HSE06 predicts that BaAgZn₂Ga in Imm2, no. 44 (under an applied pressure of 4 GPa) has a volume per atom of 21.7 A^3/atom.
OFR2 gives Pt5InP in P4/mmm a volume per atom of 15.6 A^3/atom.
HSE06 predicts that In₄HgSeTe₂ in P2/m, no. 10 has a volume per atom of 28.4 A^3/atom.
WC predicts that Y2InAlN4 in P3m1 has a volume per atom of 15.6 A^3/atom.
PBEsol predicts that Sr2HfSe4 in Pbam has a volume per atom of 27.3 A^3/atom.
Stillinger-Weber (force field) gives Cd₂ZnS₂Te in I4̄m2, no. 119 a volume per atom of 25.6 A^3/atom.
PET-OMAD-S (machine-learned potential) gives Tl₆WO₁₂ in R3̄, no. 148 a volume per atom of 13.6 A^3/atom.
PBEsol predicts that Rb₂NaIrCl₆ in Fm3̄m, no. 225 has a volume per atom of 25.6 A^3/atom.
MACE-MPA-0+D3(BJ) (machine-learned potential) gives γ-Ca₂SiO₄ a volume per atom of 13.8 A^3/atom. When Ca2SiO4 (Pnma) is measured, the volume is 14.02 Å³/atom (diffraction).
WC predicts that Ta2GeC in P63/mmc has a volume per atom of 14.1 A^3/atom.
HSE06 gives MgAgAl₄ in C2/m, no. 12 (+1.6% (001) biaxial strain) a volume per atom of 17.8 A^3/atom.
HSE06 predicts that Ga₄PAs₂Sb in I4̄, no. 82 (-1% uniaxial strain parallel to [110]) has a volume per atom of 23.5 A^3/atom.
SevenNet-l3i5 (machine-learned potential) predicts that AgCuCl₆ in P312, no. 149 has a volume per atom of 22.3 A^3/atom.
HSE06 gives Li in Im-3m (+1.2% uniaxial strain along [001]) a volume per atom of 20.7 A^3/atom. As measured, unstrained Li (Im-3m) has a volume of 21.61 Å³/atom (293 K, diffraction).
mBEEF gives Nb₅VMo₂ in C2, no. 5 (-4.5% uniaxial strain parallel to [100]) a volume per atom of 16.3 A^3/atom.
MS-PBEl predicts that Li₂O in Fm3̄m, no. 225 has a volume per atom of 8.2 A^3/atom. In experiments on it, the volume is 8.18 Å³/atom (diffraction).